{"formula": "Ta2Cr3C2N3", "sg": "P3m1", "case": "-2.25% biaxial strain in the (0001) plane, other dimensions held", "xc": "SCAN+rVV10", "mean density of states in a window of roughly ±0.2 eV centred on E_F [states/eV per atom]": 0.214, "energy relative to the unstrained structure [meV per atom]": 26.18, "avg. in-plane stress (+ = tension) [GPa]": -20.72}
{"formula": "CsCl-type RuGa", "case": "+0.75% biaxial strain in the (001) plane", "xc": "PET-OMAD-S (machine-learned potential)", "min. optical phonon freq. at Γ (imag. as negative) [cm⁻¹]": 215.4}
{"formula": "BaTeF6", "sg": "C2, monoclinic", "xc": "PBEsol", "G_VRH [GPa]": 12.57, "polycrystalline Young's modulus (Hill) [GPa]": 33.50, "Poisson's ratio (Hill)": 0.333, "longitudinal wave velocity of the polycrystalline aggregate [km s⁻¹]": 3.271, "v_t (polycrystal) [km s⁻¹]": 1.637}
{"formula": "C14H16Cl2N2O6", "sg": "P-1, triclinic", "case": "at 1.5 GPa", "xc": "GW (G0W0 from r2SCAN)", "calculated E_g (direct) [eV]": 3.962}
{"formula": "Mn2HfTeO8", "sg": "Cmmm, orthorhombic", "xc": "PBEsol", "volume per atom [Å³/atom]": 11.1}
{"formula": "TiOsFeAl", "sg": "F-43m, cubic", "case": "+3.6% biaxial strain in the (001) plane, other dimensions held", "xc": "PBEsol+DMFT", "calculated band gap [eV]": 0.00}
{"formula": "VNi", "sg": "I4_1/amd, tetragonal", "xc": "SevenNet-0 (machine-learned potential)", "volume per atom [Å³/atom]": 12.1}
{"formula": "Mn2CoSn", "sg": "F-43m, cubic", "xc": "PBEsol+SOC", "magnetic moment [μB per atom]": 1.94, "lab value": "saturation moment per atom 0.745 μB (polycrystal, 5 K, SQUID)"}